Calculated properties

## Ag0.467Cu1.533ZnSnS4 (I-42m), chemically disordered alloy
hybrid DFT (HSE06) results
calculated energy gap: 1.13 eV

## Ga0.933Ru0.067P (F-43m), chemically disordered alloy
hybrid DFT (HSE06) results
calculated energy gap: 0.98 eV

## CaTb5Al3 (P6_3/mcm)
DFT (r2SCAN) results
remark: 4f levels left out
calculated energy gap: 0.00 eV

## Sr2Cu3O5 (Cmmm)
DFT (r2SCAN) results
calculated energy gap: 0.60 eV

## Cu3AsS2Se2 (I-42m), chemically disordered alloy
hybrid DFT (HSE06) results
calculated energy gap: 0.22 eV

## Bi1.5As0.5S3 (Pnma), chemically disordered alloy
hybrid DFT (HSE06) results
calculated energy gap: 2.10 eV

## Fe0.5Al0.5F3 (R-3c), chemically disordered alloy
hybrid DFT (HSE06) results
calculated energy gap: 5.46 eV

## V0.5Mn0.5O2 (Pnma), chemically disordered alloy
hybrid DFT (HSE06) results
calculated energy gap: 1.86 eV

## Ca3Ge0.905Sn0.095O (Pm-3m), chemically disordered alloy
hybrid DFT (HSE06) results
calculated energy gap: 0.51 eV

## Ba6Pd2Ga (Fmmm)
r2SCAN+rVV10 results
calculated energy gap: 0.00 eV

## V8O15 (P-1)
DFT (r2SCAN) results
calculated energy gap: 0.00 eV

## ZrO1.875Te0.125 (P2_1/c), chemically disordered alloy
hybrid DFT (HSE06) results
remark: The cell didn't keep the structure that is given, since its atoms moved up to 1.7 Å from their sites, so its values are those of a distorted form
calculated energy gap: 3.49 eV

## Ag0.75Cu1.25CdSiS4 (Pmn21), random alloy
hybrid DFT (HSE06) results
calculated energy gap: 2.24 eV

## AgHgSbSe2 (P2_1/m)
r2SCAN+rVV10 results
calculated energy gap: 0.28 eV

## CaCu3Mn2Ti2O12 (Im-3), random alloy
hybrid DFT (HSE06) results
calculated energy gap: 1.58 eV

## BeS0.108Se0.892 (F-43m), chemically disordered alloy
hybrid DFT (HSE06) results
calculated energy gap: 3.51 eV

## Ba3CuAu (C2/m)
r2SCAN+rVV10 results
calculated energy gap: 0.00 eV

## Zn0.629Sn0.371Se (F-43m), chemically disordered alloy
hybrid DFT (HSE06) results
remark: The cell didn't keep the structure that is given, since its atoms moved up to 2.2 Å from their sites, so its values are those of a distorted form
calculated energy gap: 1.55 eV

## TiMn2Pt (P4/mmm)
DFT (r2SCAN) results
calculated energy gap: 0.00 eV

## In1.792Al0.208O3 (R-3c), chemically disordered alloy
hybrid DFT (HSE06) results
calculated energy gap: 2.83 eV

## Ni0.083Mg0.917Ta2O6 (P42/mnm), random alloy
hybrid DFT (HSE06) results
calculated energy gap: 4.43 eV

## Cu3VO4 (I-42m)
DFT (r2SCAN) results
calculated energy gap: 0.43 eV
experiment: optical gap 1.17 eV (roughly, at an unstated temperature, by diffuse reflectance, on a powder)

## In0.367Ga0.633N (P63mc), random alloy
hybrid DFT (HSE06) results
calculated energy gap: 1.98 eV

## ZnIn2SeTe3 (I-4), chemically disordered alloy
hybrid DFT (HSE06) results
calculated energy gap: 1.62 eV

## In0.5Rh1.5O3 (R-3c), random alloy
hybrid DFT (HSE06) results
calculated energy gap: 2.65 eV

## ScRhSi (Pnma)
DFT (r2SCAN) results
calculated energy gap: 0.00 eV

## Mg2Te3O8 (C2/c)
DFT (r2SCAN) results
calculated energy gap: 3.93 eV

## Mg0.244Zn0.756Te (F-43m), random alloy
hybrid DFT (HSE06) results
calculated energy gap: 2.48 eV

## NbPt2Se3 (P2_1/m)
r2SCAN+rVV10 results
calculated energy gap: 0.00 eV

## CaV1.5Cr0.5O4 (P21/c), random alloy
hybrid DFT (HSE06) results
calculated energy gap: 2.66 eV

## MnIBr4 (C2/c)
r2SCAN+U+rVV10 results
calculated energy gap: 0.00 eV

## CaMn3Cl8 (R-3m)
r2SCAN+U+rVV10 results
calculated energy gap: 4.14 eV